Simulation summary

With DFT-r2SCAN, we obtain for KS₂Y (space group R-3m) (at 2 GPa) a computed smallest direct gap of 3.426 eV.
As measured, Se (P3221) has a volume of 27.10 Å³/atom (diffraction). With DFT (LDA), we obtain for t-Se (remark: doubtful: it relaxed to a cell whose proportions differ from the given one's by over 8%) a volume of 23 Å³ per atom.
Calculations on a two-dimensional (2D) nanosheet of SeTl₂ with WC yield an electron affinity of 3.3 eV.
In experiments on ZnS (P63mc), the band gap is 3.91 eV (2H, 2 K, gap at Gamma). With DFT-HSE06, we obtain for wurtzite ZnS (space group P63mc) a computed band gap of 3.3 eV.